DFT results

According to DD-r²SCANH, SrSWO6 in P3 has a calculated band gap of 6.0 eV.

According to PET-OMAD-S (machine-learned potential), HfV3Pt4 in I4mm has a volume of 15 Å^3/atom.

At the HISS level, Ag2HgSnS4 in I-42m (+1% axial strain along [001] at fixed cross-section) shows a calculated band gap of 1.5 eV. Experiment gives unstrained Ag2HgSnS4 (wurtzite-stannite, Pmn21) a band gap of 1.32 eV.

At the EAM (force field) level, Ta2Co in I4/mcm shows a volume of 16 Å^3/atom. Measurements on Ta2Co (I4/mcm) find a volume of 15.49 Å³/atom (diffraction).

At the HSE06 level, Cd3BeS2Se2 in R3m (remark: without LO-TO splitting) shows a top zone-centre optical mode of 600 1/cm.

At the PBEsol level, Mg3MoP4 in Pmn21 shows a Voigt–Reuss–Hill shear modulus of 10.49 GPa, a polycrystalline Young's modulus (Hill) of 29.66 GPa, an isotropic Poisson ratio (VRH) of 0.414, an isotropic aggregate VP of 5.236 km s⁻¹ and a transverse wave speed cT in a polycrystalline solid of 2.009 km s⁻¹.

At the MS0 level, NbCo3 in Fmmm shows a calculated band gap of 0.0 eV.

At the r2SCAN level, Hg3PClI2 in Pm (remark: without LO-TO splitting) shows a top zone-centre optical mode of 333 1/cm.

According to r²SCAN+D3(BJ), Ge4AsP3Se4 in P1 has a volume of 24 Å^3/atom.

At the PET-OMAD-S (machine-learned potential) level, Ta2NbAsB2 in Amm2 (on the lattice of Ta2NbAsP2) (remark: without LO-TO splitting) shows a top zone-centre optical mode of 426 1/cm.

At the r2SCAN level, Ca4O3 in P-43m shows a calculated band gap of 0.9 eV.

According to PBEsol, Ru3InSiGe in I4/mmm has a minimum optical phonon frequency ω_min at the Γ point (imaginary modes negative) of 23.73 1/cm.

At the PBEsol level, Pd3AgCu2 in P-3m1 (remark: without LO-TO splitting) shows a top zone-centre optical mode of 253 1/cm.

According to r2SCAN, alpha-CdP2 (uniaxially strained by -0.5% along [010]) has a minimum optical phonon frequency ω_min at the Γ point (imaginary modes negative) of 57.45 1/cm, a ⟨ε∞⟩ of 8.757 and an orientationally averaged refractive index in the long-wavelength limit of 2.959. Measurements on unstrained CdP2 (P43212) find a refractive index of 3.281 (single crystal, at 632.8 nm, along c, 293 K). Measurements on unstrained CdP2 (tetragonal) find an electronic permittivity of 8.1 (single crystal, in the basal plane, 300 K, infrared reflectivity oscillator fit).

At the HSE06+D3(BJ) level, orthorhombic CuGeO3 (biaxial ε∥ = -0.5%, (001) plane) (remark: not the ground state) shows a largest on-site spin moment of 0.775 μ_B, a strain energy Es of 0.352 meV per atom and a direction-averaged in-plane stress σip (positive for tension) of -0.976 GPa.

At the SCAN+rVV10 level, SbAsO4 in I41/a shows a volume of 12 Å^3/atom. Experimentally, SbAsO4 (P21/m) has a volume of 14.65 Å³/atom (diffraction).

At the r2SCAN level, SrTeF6 in C2/m shows a ⟨ε∞⟩ of 2.053 and an orientationally averaged refractive index in the long-wavelength limit of 1.433.

According to LDA, SrPdAl3 in I4mm has a formation energy per atom of -0.6 eV/atom.

According to r2SCAN, In2Ga2N3Sb in Amm2 has a minimum optical phonon frequency ω_min at the Γ point (imaginary modes negative) of 61.47 1/cm.

At the r²SCAN+SOC level, Cu3VS3Se in R3m (uniaxially strained by +0.75% along [11-20]) shows a volume of 20 Å^3/atom.

According to MACE-MPA-0 (machine-learned potential), Pb2ZnO2BrCl in Cm (remark: doubtful: it includes the strain energy of another functional's geometry) has a ΔE_mix vs. C2/m Pb2ZnO2Br2 and C2/m Pb2ZnO2Cl2 of 2.682 meV per atom.

At the HSE06 level, beta-Bi2Ti4O11 (uniaxially strained by -1% along [010]) shows an a of 14.77 Å, a unit-cell parameter b of 3.723 Å, a c-axis lattice parameter of 10.20 Å, a density of 6.336 g cm⁻³, a nearest-neighbor distance averaged over all atoms of 1.931 Å and a shortest Ti nearest-neighbour distance of 1.782 Å. As measured, unstrained Bi2Ti4O11 (C2/c) has a density of 6.1 g/cm³ (single crystal, pycnometric).

At the PBEsol level, Zn4IrCu in I4/mmm shows a volume of 16 Å^3/atom.

According to PBEsol, rutile MoO2 ([110]–[001] shear strain: +2.4%) has a calculated band gap of 0.0 eV.

According to Vashishta (force field), SiO2 in P21/c (biaxial ε∥ = +0.75%, (100) plane) has a volume of 14 Å^3/atom. Measurements on unstrained SiO2 (P3221) find a volume of 12.56 Å³/atom (diffraction).

According to PBEsol, Fr2CuAgO4 in Amm2 has a minimum optical phonon frequency ω_min at the Γ point (imaginary modes negative) of 42.70 1/cm.

At the GAM level, RbCdP in P63/mmc (on the lattice of KCdP) shows a calculated band gap of 0.6 eV.

According to PBEsol+U, Cu2MgSiSe2Te2 in Fmm2 has a calculated band gap of 0.8 eV.

At the LDA level, Sr2CP2BrI in Cm shows a ⟨ε∞⟩ of 5.021 and an orientationally averaged refractive index in the long-wavelength limit of 2.241.

According to HSE06, ordered Cd0.5Zn0.5S0.625Se0.375 in R3m has a calculated band gap of 1.7 eV.

According to GLLB-SC, Li3NbS3Te in R3m (biaxial ε∥ = +2%, (0001) plane) has a calculated band gap of 3.6 eV.

According to HSE06, TaTiMo10 in P-1 has a calculated band gap of 0.0 eV.